Calculated properties

Calculations on tetragonal MgAl2Se4 in I-4, no. 82 with PET-OMat-S (machine-learned potential) yield an energy of formation of -0.99 eV/atom.

Calculations on monoclinic LiHg2TlSe3S in Cm, no. 8 with PBEsol (remark: doubtful: the gap is so narrow that the bands may be crossed or inverted) yield a computed band gap of 0.12 eV.

With rVV10, we obtain for Sc2GeSb2Te7 in P-3m1 (+2% biaxial strain in the (0001) plane) an energy relative to the unstrained cell of 5.537 meV/atom and a mean in-plane stress, positive in tension of 1.354 GPa.

With DD-RSH-CAM, we obtain for rhombohedral Mg3N2 (magnesium nitride) in R-3c, no. 167 (at 8 GPa) a computed smallest direct gap of 2.954 eV. Measurements on Mg3N2 (Ia-3) at ambient pressure find a band gap of 2.8 eV.

Calculations on orthorhombic Ca2MgPAs in Cmc2_1, no. 36 with PET-OMAD-S (machine-learned potential) yield a shear modulus (Hill average) of 30.86 GPa, a Young's modulus (Hill average) of 76.08 GPa, a Poisson's ratio (Hill average) of 0.233, a longitudinal speed of sound in a polycrystal of 5.506 km/s, a transverse speed of sound in a polycrystal of 3.250 km/s and an elastic Debye temperature of 372.1 K.

Calculations on LaRh2PtB in P4/mmm with HSE06 yield a volume of 15.7 Å³/atom.

With rev-vdW-DF2, we obtain for orthorhombic Ta2Ru in Fmmm, no. 69 a computed band gap of 0.00 eV.

With PBEsol, we obtain for hexagonal Cs4Rb2PAs in P-6m2, no. 187 an energy of formation of -0.25 eV/atom.

With HSE06, we obtain for orthorhombic ordered Mg0.5Hg0.5Se in Pmn2_1, no. 31 a computed band gap of 1.36 eV.

Calculations on Ba2GeO4 in I4/mmm (on the lattice of Ba2SnO4) with GW (G₀W₀@r2SCAN) yield a computed smallest direct gap of 4.242 eV.

Calculations on K3Sc3Se2STe3 in Cm (+0.8% uniaxial strain along [100]) with r2SCAN yield a lattice constant a of 7.177 Å, a lattice constant b of 12.31 Å, a lattice constant c of 8.164 Å, a density of 3.971 g/cm³, a mean distance to the nearest neighbour of 2.892 Å and a shortest distance from Sc to its first shell of neighbours of 2.653 Å.

With r2SCAN, we obtain for orthorhombic VW in Amm2, no. 38 a density of 13.36 g/cm³, a mean distance to the nearest neighbour of 2.647 Å, a lattice constant a of 4.353 Å, a lattice constant b of 6.157 Å, a lattice constant c of 8.710 Å and a mean distance from the V site to its 14 nearest neighbours of 2.841 Å.

Calculations on monoclinic HgBeZn2S2Se2 in P2, no. 3 (+4.5% shear strain between [001] and [010]) with evGW@r2SCAN yield a computed band gap of 2.40 eV.

With LDA, we obtain for tetragonal Sc2HfIn in P4/mmm, no. 123 a density of states within about 0.4 eV of the Fermi level of 0.943 states/eV per atom.

Calculations on TaIr in P4/mmm (+1% uniaxial strain along [100]) with PBEsol (remark: without LO-TO splitting) yield a top optical phonon of 177 cm-1.

With HSEsol, we obtain for orthorhombic NbRuNiCu in Pmmm, no. 47 a lowest optical phonon at the zone centre (negative if imaginary) of 162.2 cm⁻¹.

With r2SCAN, we obtain for trigonal Be2CdZnSe4 in P3m1, no. 156 a density of 4.988 g/cm³, a mean distance to the nearest neighbour of 2.333 Å, a lattice constant a of 3.878 Å, a lattice constant c of 13.08 Å and a mean distance from the Se site to its 4 nearest neighbours of 2.409 Å.

Calculations on WV2B6 in P6/mmm with HSE06 (remark: doubtful: it includes the strain energy of another functional's geometry) yield an energy of formation of -0.56 eV/atom.

Calculations on cubic HfCu4Au in F-43m, no. 216 with vdW-DF-C09 yield an energy of formation of -0.32 eV/atom.

Calculations on hexagonal AgCuAl2 in P6_3mc, no. 186 with LDA (VWN) yield a density of states within about 0.2 eV of the Fermi level of 0.256 states/eV per atom.

With EAM (force field), we obtain for Ta2WMo in P4mm an elastic constant C44 of 109.0 GPa, a Poisson's ratio (Hill average) of 0.319, a longitudinal speed of sound in a polycrystal of 4.760 km/s, a transverse speed of sound in a polycrystal of 2.457 km/s and an elastic Debye temperature of 320.0 K.

Calculations on monoclinic ordered Sn0.25Si0.125Ge0.625 in Cm, no. 8 (+1% biaxial strain in the (001) plane) with PBEsol yield a lowest optical phonon at the zone centre (negative if imaginary) of 44.90 cm⁻¹.

With TM, we obtain for rhombohedral ordered LaTe0.5S0.5 in R3m, no. 160 (remark: doubtful: it includes the strain energy of another functional's geometry) an energy of formation of -1.96 eV/atom.

With PBEsol, we obtain for MnP-type nickel monosilicide (-1% uniaxial strain along [001]) a phonon-limited resistivity at 300 K of 8.5 μΩ cm. In the lab, unstrained NiSi (Pnma) shows a resistivity of 14 μΩ cm.

With PET-OMAD-S (machine-learned potential), we obtain for tetragonal Sc2Zn in I4/mmm, no. 139 an elastic constant C44 of 56.80 GPa, a Poisson's ratio (Hill average) of 0.267, a longitudinal speed of sound in a polycrystal of 5.113 km/s, a transverse speed of sound in a polycrystal of 2.882 km/s and an elastic Debye temperature of 351.1 K.

Calculations on monoclinic YLuO4 in C2/m, no. 12 with r2SCAN+D3(BJ)-ATM (remark: doubtful) yield a mean electron mass of 5.37 m_e.

Calculations on orthorhombic InGaAsSb in Pmn2_1, no. 31 with HSE06 yield a computed band gap of 0.00 eV.

Calculations on tetragonal Li2CdI4 in P-42m, no. 111 (+2.4% biaxial strain in the (001) plane, other dimensions held) with r2SCAN+D3(BJ)-ATM yield an energy relative to the unstrained cell of 3.421 meV/atom and a mean in-plane stress, positive in tension of 0.593 GPa.

With r2SCAN, we obtain for trigonal RbPtO6I in P312, no. 149 (-0.8% biaxial strain in the (11-20) plane) a volume of 16.4 Å³/atom.

With PBEsol, we obtain for monoclinic ordered ScTe1.75Se0.25 in Cm, no. 8 a bulk modulus of 60 GPa.

Calculations on tetragonal ZrFeNiSi2 in I-4m2, no. 119 with PBEsol yield a volume of 13.3 Å³/atom.

With r2SCAN, we obtain for V2MoO8 in Cmm2 (+1% uniaxial strain along [100]) a longest distance from Mo to its first shell of neighbours of 1.899 Å and a mean transverse strain of -0.444 %.